When Ni3In2Ge in P6/mmm is calculated with LDA, the density of states N(E) averaged over approximately E_F ± 0.2 eV is 0.574 states/eV per atom.
When Ca3 Sr1 Zn2 in P4mm is calculated with HSE06 (remark: without LO-TO splitting), the highest-frequency Γ mode without LO–TO splitting is 161 cm-1.
We ran r2SCAN on Cs1 Na1 S1 in P-6m2 and found that its unit-cell edge length a is 4.689 angstrom, its c is 5.104 angstrom, its crystal density is 3.211 g/cm³ and its average nearest-neighbor distance is 3.045 angstrom.
When Be4 S1 Te3 in Pm is calculated with LDA, the average electron effective mass is 0.39 mₑ.
We ran PET-OMAD-S (machine-learned potential) on Mo1 Nb1 Pd1 in P4/nmm and found that its wavenumber of the lowest-lying optical phonon at the Brillouin zone centre (negative if imaginary) is 90.36 cm-1.
When SrCaF4 in P4/mmm is calculated with r2SCAN, the wavenumber of the lowest-lying optical phonon at the Brillouin zone centre (negative if imaginary) is 159.8 cm-1, the orientation-averaged phonon thermal conductivity at room temperature is 6.705 W m⁻¹ K⁻¹, the phonon thermal conductivity κ_ph in the plane normal to c at room temperature is 7.308 W m⁻¹ K⁻¹, the c-axis component of the lattice thermal conductivity tensor at room temperature is 5.502 W m⁻¹ K⁻¹ and the Tr(κ_L)/3 at room temperature with zero isotopic mass variance is 6.723 W m⁻¹ K⁻¹. Experiment gives SrCaF4 (alloy, Fm-3m) a thermal conductivity of 3.38 W/(m K) (295 K).
When Li8 Po1 Te3 in Pm-3m is calculated with DSH, the calculated band gap E_g is 3.52 eV.
When Ca1 Nb1 P1 in P4/nmm is calculated with HSE06, the density of states N(E) averaged over approximately E_F ± 0.2 eV is 0.638 states/eV per atom.